DFT results

Ti₂CoAuGe₂ [Pmn2₁] by MACE-MPA-0 (machine-learned potential) => lowest optical phonon frequency at Γ (imaginary shown as negative) 66.82 cm^-1
NiCuAl [I4mm], (110) surface, 6.2 Å film by DFT (LDA) => WF 4.87 eV
ordered Ba₀.₅Sr₀.₅TiO₃ [P4mm], In dopant on a Ti site (site 1 of 2), 1 out of 8 by RPBE (remark: doubtful: it includes the strain energy of another functional's geometry) => substitution energy E_sub 6.77 eV
NbWSe4, sheet by WC => near-Fermi-level density of states (DOS, window half-width ≈ 0.4 eV) 0.503 states/eV per atom
La₃Te₂S [I4/mmm] by DFT-r2SCAN => ρ 6.189 g/cm³, average nearest-neighbor distance ⟨d_NN⟩ 3.000 Å, cell length a 4.450 Å, unit-cell parameter c 19.08 Å, average bond length from Te to its 6 closest atoms 3.239 Å, average bond length from S to its 6 closest atoms 3.041 Å
HfTi₂NbN₄ [C2/m] by DFT-PBEsol => shortest interatomic distance 2.076 Å
titanium dioxide (TiO₂) [P6₂22], (101̄1) face, 7.8 Å thick by LAK => valence band maximum below the vacuum level 8.30 eV; vs expt.: TiO2 (anatase, I41/amd): ionisation energy = 7.3 eV (valence band maximum relative to vacuum)
HfSn3O8 [Cmmm], (010) surface, 10.3 Å film by HSE06@PBE => valence band maximum below the vacuum level 8.51 eV
GeSb₂Se₂Te₂, 2D sheet by HSE06@PBE (remark: doubtful) => electron affinity (EA) 3.91 eV
zirconium dodecaboride (ZrB₁₂) [Fm3̄m], (001) face, 11.1 Å thick by DFT-r2SCAN (remark: doubtful: it includes the strain energy of another functional's geometry) => surface energy 3.98 J/m²
TiTaNbC3 [I4mm], neutral C vacancy (next to 1 Nb, 1 Ta and 4 Ti), 30-atom cell by DFT-r2SCAN => average outward movement of the atoms coordinating the defect site 0.126 Å, maximum displacement of a host atom from its unrelaxed position 0.161 Å
TaSnSe₄ [P2/m] by DFT (LDA) => volume per atom 23.6 A^3/atom
CdCl2-type CdBr2 [R-3m] by r2SCAN+D3(BJ) => cell length a 3.989 Å, unit-cell parameter c 18.94 Å, ρ 5.195 g/cm³, average nearest-neighbor distance ⟨d_NN⟩ 2.784 Å, average layer spacing d_avg 6.313 Å; vs expt.: a = 3.95 Å, density = 5.19 g/cm³ (298 K)
CrB-type calcium monosilicide, (001) face, 3.9 Å thick by DFT-r2SCAN => near-Fermi-level density of states (DOS, window half-width ≈ 0.2 eV) 1.146 states/eV per atom
hcp Rh [P63/mmc], (10-11) surface, 10.4 Å film by optB88-vdW => near-Fermi-level density of states (DOS, window half-width ≈ 0.2 eV) 1.772 states/eV per atom
HfSi4C5 [I-4], (100) surface, 14.1 Å film by SevenNet-0 (machine-learned potential) => surface energy 3.37 J/m²
wurtzite cadmium telluride [P6₃mc], As dopant on a Te site, 1 out of 18 by DFT-PBE => calculated widest band gap in the vicinity of the Fermi level 0.579 eV, calculated HOMO-LUMO gap 0.000 eV; vs expt.: CdTe (wurtzite, P63mc): band gap = 1.53 eV (nanostructure, micro-photoluminescence)
LiCdPO4 [C2], under +1.6% of biaxial strain in the (110) plane by DFT-PBE => cell length a 7.002 Å, lattice parameter b 7.728 Å, unit-cell parameter c 5.033 Å
GaAlN2 [P3m1], (11-20) surface, 4.8 Å film by PBE0@PBE => electron affinity (EA) 3.23 eV
vanadium dioxide (VO₂), (100) slab, with a thickness of about 11 Å by DFT-PBE => near-Fermi-level density of states (DOS, window half-width ≈ 0.2 eV) 0.653 states/eV per atom
CaEu [P-6m2] by MACE-MPA-0 (machine-learned potential) => E_form 0.00 eV atom⁻¹
CrB4 [Immm], (110) surface, 4.9 Å film by DFT (LDA) (remark: doubtful: it includes the strain energy of another functional's geometry) => surface energy 2.86 J/m²
B2 cobalt aluminide, (110) face, 22.2 Å thick by PET-OMat-S (machine-learned potential) => surface energy 2.08 J/m²
shcherbinaite (vanadium pentoxide), (010) face, 11.7 Å thick by DFT-r2SCAN => average nearest-neighbor distance ⟨d_NN⟩ 1.698 Å, distance between the top and bottom atomic planes of the slab 10.16 Å, shortest interatomic distance 1.590 Å